Pd5AuBi4 intermetallic in Immm, at 2 GPa by BEEF-vdW -> density of states within about 0.2 eV of the Fermi level 0.471 states/eV per atom
Bi-IV in Cmce, +3% uniaxial strain along [001] by PBEsol -> volume 31.1 Å³/atom [experiment: unstrained Bi (R-3m): volume = 35.07 Å³/atom (78 K, diffraction)]
Sc6Cu2Ga3Sn in I4mm by HSE06 -> density of states within about 0.4 eV of the Fermi level 0.477 states/eV per atom
AlInNSb in P2_1/m by HSE06 -> density of states within about 0.2 eV of the Fermi level 0.143 states/eV per atom
C6H8S4 in P1, at 4 GPa by rVV10 (remark: doubtful) -> electron effective mass 3.07 m_e
iron rhodium sulfide FeRh2S4 in P-1, [001] axis strained uniaxially by +2% by r2SCAN (remark: doubtful: so small a gap may close between the k-points) -> calculated band gap 0.06 eV
KB6 in Pm-3m by N12 -> volume 10.6 Å³/atom
Sc2FeTl4Sn2 intermetallic in I4/mmm, at the lattice parameters of Sc2FeAl4Sn2 by MACE-MPA-0 (machine-learned potential) -> elastic constant C11 249.5 GPa, elastic constant C12 149.0 GPa, elastic constant C13 145.9 GPa, elastic constant C33 299.8 GPa, elastic constant C44 -181.4 GPa
iron cobalt germanide Fe2CoGe in F-43m, +1% (110) biaxial strain by MACE-MPA-0 (machine-learned potential) -> volume 12.0 Å³/atom
lead orthostannate in I4/mmm, at 12 GPa by LDA -> volume 13.9 Å³/atom
BaFS2Sb in P2_1/c by r2SCAN+D3(BJ)-ATM -> formation energy -2.04 eV/atom
O6RuSrTe in P312 by SevenNet-l3i5 (machine-learned potential) -> volume 14.7 Å³/atom